Computed values

MgLa2O4 (Cmce) by HSE06 => V/N 13.7 A^3/atom
InSe (I4/mcm) by HSE06 => calculated band-gap energy 0.43 eV; vs measured: InSe (γ (InSe-I)): band gap = 1.27 eV (298 K)
tetragonal Cu2HgI4, uniaxial [001] strain of +1.5% by HSE06 => V/N 34.5 A^3/atom; vs measured: unstrained Cu2HgI4 (I-42m): volume = 32.45 Å³/atom (diffraction)
In4GaAs2P3 (R3m) by r2SCAN => mass per unit volume 4.984 g/cc, average nearest-neighbor distance 2.524 Å, a-axis lattice constant 4.170 Å, lattice parameter c 51.22 Å, ⟨d_NN⟩ (P site, 4-fold coordination) 2.527 Å
BeCd2HgSe4 (Pmm2) by r2SCAN => V/N 25.6 A^3/atom
Pd5Ag (P4/mmm) by HSE06 => V/N 15.4 A^3/atom
K4NiSb2S8 (P-1) by PBEsol => E_form -0.69 eV/atom
β-BaZrF6 by SCAN+rVV10 => V/N 14.6 A^3/atom; vs measured: volume = 15.02 Å³/atom (293 K, diffraction)
Pd7Zn (Fm-3m) by HSE06 (remark: without LO-TO splitting) => highest Γ-point phonon frequency 236 cm⁻¹
NaCuAl2Se4 (I-4) by r2SCAN (remark: without LO-TO splitting) => highest Γ-point phonon frequency 365 cm⁻¹
weberite-type La3TaO7, uniaxial [010] strain of -1% by PBEsol => ΔE vs. the undeformed cell 0.651 meV per atom, uniaxial stress (tension positive) -1.426 GPa
MgZr3 (Pmm2) by r2SCAN+SOC => E_form 0.08 eV/atom